{"formula": "Ta2NbSi6", "sg": "C222", "xc": "SCAN", "electronic DOS in a window of about ±0.4 eV centered on the Fermi energy [states/eV per atom]": 0.296}
{"formula": "LiFeP", "sg": "P4/nmm", "case": "(100) surface, 5.5 Å film", "xc": "DFT-PBE", "remark": "doubtful", "electronic DOS in a window of about ±0.2 eV centered on the Fermi energy [states/eV per atom]": 0.913}
{"formula": "ZrGeTe4", "sg": "Cmc21", "case": "(110) surface, 3.8 Å film", "xc": "DFT-PBE", "mean nearest-neighbour (NN) spacing [Å]": 2.703, "film thickness (nucleus to nucleus) [Å]": 4.477, "minimum interatomic distance [Å]": 2.625}
{"formula": "Ti2TaCo9", "sg": "P4/mmm", "case": "Al substituting for Co (site 4 of 4), 11.1% Al", "xc": "DFT-PBEsol", "cell length c [Å]": 11.05, "average distance from the dopant site to its 12 nearest neighbors [Å]": 2.600, "relative variation of the volume per atom [%]": 3.283}
{"formula": "GaAlIn2Sc2N6", "sg": "Pmm2", "case": "tin replacing indium (site 2 of 2), site fraction 1/4", "xc": "AM05", "remark": "doubtful: it includes the strain energy of another functional's geometry", "energy of substitution [eV]": 1.25}
{"formula": "ZrTiNbN3", "sg": "Imm2", "xc": "DFT-PBE", "a-axis length [Å]": 3.121, "unit-cell edge length b [Å]": 4.433, "cell length c [Å]": 9.435}
{"formula": "wurtzite zinc(II) sulfide", "sg": "P63mc", "measured": "volume = 19.81 Å³/atom (diffraction)", "xc": "DFT-PBE", "average volume per atom [Å3/atom]": 20.3}
{"formula": "MgTe (magnesium telluride)", "sg": "F-43m", "case": "(110)-oriented surface, 16.1 Å thick", "measured": "bulk MgTe (F-43m): band gap = 3.6 eV", "xc": "hybrid DFT (HSE06)", "calculated electronic band gap [eV]": 3.21}
{"formula": "Mo3WO12", "sg": "Cm", "xc": "DFT (LDA)", "average volume per atom [Å3/atom]": 11.9}
{"formula": "InGaO3", "sg": "R-3", "case": "(0001)-oriented surface, 4.7 Å thick", "xc": "DFT (LDA)", "VBM depth below vacuum [eV]": 5.64}
{"formula": "dolomite CaMgC2O6", "sg": "R-3", "case": "neutral C vacancy, 40-atom cell", "xc": "DFT (LDA)", "net spin magnetisation per cell [μ_B]": 2, "maximum site-projected spin moment [μ_B]": 0.622}
{"formula": "Ni2Pt", "sg": "I4/mmm", "case": "(110)-oriented surface, 7.5 Å thick", "xc": "EAM (force field)", "specific surface energy [J/m²]": 2.37}
{"formula": "Ga2Al2NAs2P", "sg": "Cm", "xc": "r2SCAN+D3(BJ)", "calculated electronic band gap [eV]": 0.84}
{"formula": "Cd2SSe", "sg": "Pmc21", "case": "(010)-oriented surface, 14.6 Å thick", "xc": "PBEsol+D3(BJ)", "VBM depth below vacuum [eV]": 5.67}
{"formula": "Al2NP", "sg": "P3m1", "case": "(11-20)-oriented surface, 5.2 Å thick", "xc": "DFT (r2SCAN)", "E_vac − E_CBM [eV]": 3.70}
{"formula": "anti-Th3P4-type La4Sb3", "case": "neutral antimony vacancy, supercell of 28 atoms, under lanthanum-rich conditions", "xc": "PBE+D4", "remark": "doubtful: it includes the strain energy of another functional's geometry", "E_form [eV]": 1.29}
{"formula": "Si2GeSn", "sg": "P3m1", "case": "(11-20)-oriented surface, 4.1 Å slab, dangling bonds saturated with H", "xc": "rSCAN", "VBM depth below vacuum [eV]": 5.68}
{"formula": "Nb2Ti3N5", "sg": "Immm", "case": "(001)-oriented surface, 7.6 Å thick", "xc": "DFT-PBEsol", "vacuum work function [eV]": 3.52}
{"formula": "NaCl-type scandium phosphide", "case": "(110)-oriented surface, 5.6 Å thick", "xc": "DFT (LDA)", "electronic DOS in a window of about ±0.2 eV centered on the Fermi energy [states/eV per atom]": 0.447}
{"formula": "CaF2-type cobalt disilicide", "case": "neutral cobalt vacancy, supercell of 24 atoms, under cobalt-rich conditions", "xc": "DFT-PBEsol", "remark": "doubtful: it includes the strain energy of another functional's geometry", "E_form [eV]": 2.79}
{"formula": "Si3C2Sn", "sg": "P3m1", "xc": "SevenNet-0 (machine-learned potential)", "elastic stiffness constant C44 [GPa]": 30.94}
{"formula": "CuO", "sg": "P42/mmc", "xc": "DFT-PBE", "electronic DOS in a window of about ±0.4 eV centered on the Fermi energy [states/eV per atom]": 0.584}
{"formula": "Ga2InN3", "sg": "Imm2", "case": "(010)-oriented surface, 5.0 Å thick", "xc": "rev-vdW-DF2", "E_vac − E_CBM [eV]": 5.08}
{"formula": "Ge2BiSbTe5", "sg": "Cm", "case": "(010)-oriented surface, 12.1 Å thick", "xc": "DFT-PBE", "VBM depth below vacuum [eV]": 4.56}